Computed values

## La2Sn2O7 (P21/c)
r²SCAN results
energy of formation: -2.60 eV per atom
experiment: La2Sn2O7 (Fd-3m): formation enthalpy = -3091 kJ/mol (drop solution calorimetry with the oxides' enthalpies)

## Hf₂Ti (#194)
r²SCAN results
energy of formation: 0.01 eV per atom